Calculated properties

Nb$_{2}$SrLiO$_{6}$ (Cmmm) by MACE-MPA-0 (machine-learned potential) -> volume per atom 12.8 Å3/atom
NbTaLi$_{2}$O$_{6}$ (P4/m) by PBEsol -> theoretical direct gap E$_{g}$,dir 2.340 eV
SnFe$_{2}$Si (P-6m2) by MACE-MPA-0 (machine-learned potential) -> lowest zone-center optical phonon frequency (negative if imaginary) 43.97 cm^-1
TiMoS4 (P-6m2) by GFN1-xTB (tight binding) (remark: doubtful: it relaxed to a cell whose proportions differ from the given one's by over 8%) -> volume per atom 17.6 Å3/atom
GaSc$_{2}$YN$_{4}$ (R-3m), R-3m-ordered, unlike-pair fraction 20% by PBEsol (remark: doubtful: it includes the strain energy of another functional's geometry) -> total energy with respect to the R3m configuration with 20% unlike-atom pairs 0.404 meV/atom
MgZnO2 (R3m) by LDA -> theoretical direct gap E$_{g}$,dir 1.883 eV [measured: MgZnO2 (alloy, P63mc): band gap = 4.5 eV (film)]
WMoO$_{5}$ (I4mm) by MACE-MPA-0 (machine-learned potential) -> volume per atom 18.8 Å3/atom
GeSi$_{5}$C$_{5}$Sn (R3) by PBE -> a 5.728 angstrom, length of lattice vector c 16.31 angstrom, crystallographic density D$_{x}$ 4.210 g/cm^3, mean nearest-neighbour distance 1.959 angstrom, min. Sn–1NN distance 2.219 angstrom, distance from tin to the furthest atom in its first coordination sphere 2.258 angstrom
VZrCN (P4/mmm), with the lattice vectors of ZrNbCN by HSE06 (remark: doubtful) -> magnetic moment per atom 0.39 μB/atom
Al$_{4}$In (I4/mmm) by PBE -> volume per atom 18.7 Å3/atom
CdZn3S4 (P3m1) by GLLB-SC -> theoretical direct gap E$_{g}$,dir 2.792 eV [measured: Cd0.25Zn0.75S (alloy, P63mc): band gap = 3.2 eV (film, optical absorption)]
RuTa (P4/mmm) by PBE -> volume per atom 16.0 Å3/atom [measured: volume = 15.96 Å³/atom (diffraction)]
AlIn$_{2}$ScO$_{6}$ (R3) by PBE0 -> theoretical E$_{gap}$ 5.00 eV
Hf3NbO8 (Pm-3m), at 4.5 GPa by PBE+SOC (remark: doubtful: the average over energy may be far from the value at the Fermi level itself, and can even change the other way) -> density of states N(E) averaged over approximately E$_{F}$ ± 0.4 eV 0.327 states/eV per atom
GeSb$_{2}$S$_{4}$ (R3m), -2.4% biaxial strain parallel to (0001), zero out-of-plane strain by LDA -> strain energy E$_{s}$ 11.60 meV/atom, direction-averaged in-plane stress σ$_{ip}$ (positive for tension) -3.589 GPa
VGaO$_{4}$ (Cmmm), 5 GPa by PBEsol -> electron band mass 0.74 m₀
ZrTa2 (I4/mmm), -3% uniaxial strain along [001] by PBE -> density of states N(E) averaged over approximately E$_{F}$ ± 0.2 eV 1.350 states/eV per atom, average band velocity magnitude at E$_{F}$ 3.544 10⁵ m/s, strain energy E$_{s}$ 7.741 meV/atom, stress along the uniaxial loading direction (positive for tension) -4.123 GPa
w-BN (P63mc), +2% biaxial strain in the (10-10) plane, other dimensions held by PBE -> mean nearest-neighbour distance 1.572 angstrom, min. N–1NN distance 1.572 angstrom, distance from nitrogen to the furthest atom in its first coordination sphere 1.617 angstrom
AgTh$_{2}$ (I4/mcm) by PET-OMat-S (machine-learned potential) -> volume per atom 28.3 Å3/atom [measured: volume = 28.06 Å³/atom (diffraction)]
Ge$_{5}$Si (P3m1) by GFN1-xTB (tight binding) -> volume per atom 23.9 Å3/atom
HfF$_{2}$I$_{2}$ (Cmmm), 0.5 GPa by PET-OMAD-S+D3(BJ) (machine-learned potential) (remark: without LO-TO splitting) -> maximum zone-center phonon frequency (no LO-TO splitting) 460 cm^-1
hexagonal GaPtMn by AM05 -> density of states N(E) averaged over approximately E$_{F}$ ± 0.2 eV 0.629 states/eV per atom, DOS spin polarization near E$_{F}$ -32.83 %, largest single-site spin moment (m$_{max}$) 3.562 μB
3R beta-In$_{2}$Se$_{3}$, +1.5% (0001) biaxial strain by optB88-vdW (remark: doubtful) -> density of states N(E) averaged over approximately E$_{F}$ ± 0.2 eV 0.118 states/eV per atom
W (Im-3m) by LDA -> volume per atom 15.5 Å3/atom [measured: volume = 15.85 Å³/atom (diffraction)]